{"compound": "Fe2Ni", "space_group": "P-3m1", "system": "-0.75% biaxial strain in the (10-10) plane", "method": "revPBE", "total magnetic moment per atom [μB per atom]": 1.87}
{"compound": "InBr", "space_group": "Cmcm", "method": "r2SCAN", "volume per atom [A^3/atom]": 32.5, "measured": "volume = 32.67 Å³/atom (diffraction)"}
{"compound": "BiSb3Te6", "system": "sheet, +1.5% biaxial strain in its plane", "method": "PBEsol", "ionization energy [eV]": 5.13}
{"compound": "Ga3 In2 P5", "space_group": "C2", "method": "SevenNet-l3i5 (machine-learned potential)", "lowest Γ-point phonon frequency excluding acoustic modes (imaginary reported as negative) [cm^-1]": 83.44}
{"compound": "As3 Mn4 P1 Pb4", "space_group": "Pmm2", "system": "cell parameters taken from Na4Mn4PAs3", "method": "r2SCAN", "density of states N(E) averaged over approximately EF ± 0.4 eV [states/eV per atom]": 0.517, "highest spin magnetic moment among all atomic sites [μB]": 3.365}
{"compound": "AuAlBr4", "space_group": "Cmmm", "method": "LDA", "remark": "doubtful: it includes the strain energy of another functional's geometry", "ΔEf [eV/atom]": -0.85}
{"compound": "S1 Se1 W1", "space_group": "P3m1", "method": "rev-vdW-DF2", "volume per atom [A^3/atom]": 19.2}
{"compound": "Al2 As1 P1", "space_group": "R3m", "system": "+2.4% equibiaxial strain in (0001), other strain components zero", "method": "HSE06@PBE", "calculated energy band gap [eV]": 2.14}
{"compound": "Co1 In2 Li4 Zn1", "space_group": "R3m", "system": "biaxial ε∥ = +1.6%, (10-10) plane", "method": "r2SCAN", "density of states N(E) averaged over approximately EF ± 0.2 eV [states/eV per atom]": 0.442}
{"compound": "fcc Au", "system": "under an applied pressure of 8 GPa", "method": "TPSS", "volume per atom [A^3/atom]": 16.7, "measured": "Au (Fm-3m) at ambient pressure: volume = 16.96 Å³/atom (diffraction)"}
{"compound": "Ag3AsS3", "space_group": "R3c", "method": "LDA", "remark": "doubtful: it includes the strain energy of another functional's geometry", "ΔEf [eV/atom]": -0.12, "measured": "formation enthalpy = -111.3 kJ/mol (powder, 298 K, high-temperature reaction calorimetry)"}
{"compound": "Mo1 S2 Te2 W1", "space_group": "P-6m2", "method": "LDA", "remark": "without LO-TO splitting", "highest-frequency Γ mode without LO–TO splitting [cm^-1]": 411}
{"compound": "zinc blende GaN", "system": "biaxial ε∥ = +3%, (110) plane", "method": "rev-vdW-DF2", "directionally averaged hole effective mass (harmonic mean) [m0]": 0.256, "energy relative to the unstrained structure [meV/atom]": 24.09, "average in-plane stress (tensile positive) [GPa]": 10.43, "measured": "unstrained GaN (hexagonal, P63mc): hole mass = 0.8 m_e (300 K)"}
{"compound": "Al3 B1 N6 Y2", "space_group": "P3m1", "method": "MACE-MPA-0 (machine-learned potential)", "volume per atom [A^3/atom]": 12.5}
{"compound": "C5 Si3 Zr2", "space_group": "P3m1", "method": "PBEsol", "volume per atom [A^3/atom]": 12.6}
{"compound": "Bi1 Ga1 Ge2 Te5", "space_group": "P3m1", "system": "biaxial ε∥ = -3%, (0001) plane", "method": "LDA", "calculated energy band gap [eV]": 0.00}
{"compound": "P2 Sc1", "space_group": "P6/mmm", "method": "PBE", "density of states N(E) averaged over approximately EF ± 0.2 eV [states/eV per atom]": 0.479, "average vF [10⁵ m/s]": 8.150}
{"compound": "Co1 O3 Sn1", "space_group": "R-3", "method": "rigid-ion Morse (force field)", "remark": "not the ground state", "volume per atom [A^3/atom]": 11.5}
{"compound": "O4 Si1 Zr1", "space_group": "R-3m", "system": "under an applied pressure of 4 GPa", "method": "rigid-ion Morse (force field)", "volume per atom [A^3/atom]": 22.8, "measured": "O4 Si1 Zr1 (I41/amd) at ambient pressure: volume = 10.90 Å³/atom (diffraction)"}
{"compound": "B1 Ba3 O3 P1", "space_group": "P63/mmc", "system": "biaxial ε∥ = -1%, (0001) plane", "method": "r2SCAN", "lowest Γ-point phonon frequency excluding acoustic modes (imaginary reported as negative) [cm^-1]": 47.29, "mean clamped-ion dielectric constant": 4.705, "polarization-averaged long-wavelength refractive index": 2.169}
{"compound": "zinc-blende AlP", "space_group": "F-43m", "system": "+2.4% biaxial strain in the (110) plane", "method": "PBE", "calculated energy band gap [eV]": 1.49, "measured": "unstrained AlP (F-43m): band gap = 2.52 eV (0 K, indirect)"}
{"compound": "Ge1 Ru4 Si3", "space_group": "R3", "method": "r2SCAN", "remark": "doubtful: the gap is so narrow that the bands may be inverted", "directionally averaged hole effective mass (harmonic mean) [m0]": 1.234}
{"compound": "Fe3 Gd2 Ru3 Si4", "space_group": "P2/m", "method": "PBEsol", "remark": "doubtful", "ΔEf [eV/atom]": -0.64}
{"compound": "Ge1 Ni1 Pd1 Si1", "space_group": "Pmm2", "method": "PBE", "volume per atom [A^3/atom]": 14.0}
{"compound": "Be4TeO7", "space_group": "F-43m", "system": "at 12 GPa", "method": "PBE0@PBE", "calculated min. direct gap [eV]": 4.507}
{"compound": "Cu1 O1", "space_group": "Fm-3m", "system": "cell parameters taken from NiO", "method": "LDA", "density of states N(E) averaged over approximately EF ± 0.2 eV [states/eV per atom]": 0.639, "average vF [10⁵ m/s]": 5.123}
{"compound": "Al1 Ga1 N3 Sc1", "space_group": "I4mm", "method": "PET-MAD-S 1.6+D3(BJ) (machine-learned potential)", "volume per atom [A^3/atom]": 9.6}
{"compound": "Co1 Ge3 Ni3 Si1", "space_group": "Pm", "method": "MACE-MPA-0 (machine-learned potential)", "incompressibility [GPa]": 143}
{"compound": "Ge3 Si1 Ta2", "space_group": "Amm2", "system": "cell parameters taken from W2SiGe3", "method": "r2SCAN", "density of states N(E) averaged over approximately EF ± 0.2 eV [states/eV per atom]": 0.249}
{"compound": "Ge2 Hf1 O6 Si1", "space_group": "P4/mmm", "method": "r2SCAN", "calculated min. direct gap [eV]": 1.633}
{"compound": "As1 Ga3 P1 Sb1", "space_group": "Imm2", "method": "PBEsol", "arithmetic mean of the Voigt and Reuss shear moduli [GPa]": 40.25, "E_VRH [GPa]": 100.5, "ν (Hill average)": 0.248, "empirically estimated Vickers hardness [GPa]": 6.077, "polycrystalline longitudinal sound velocity [km s⁻¹]": 4.841}
{"compound": "β-Ga2Se3", "method": "PBE", "directionally averaged hole effective mass (harmonic mean) [m0]": 0.331}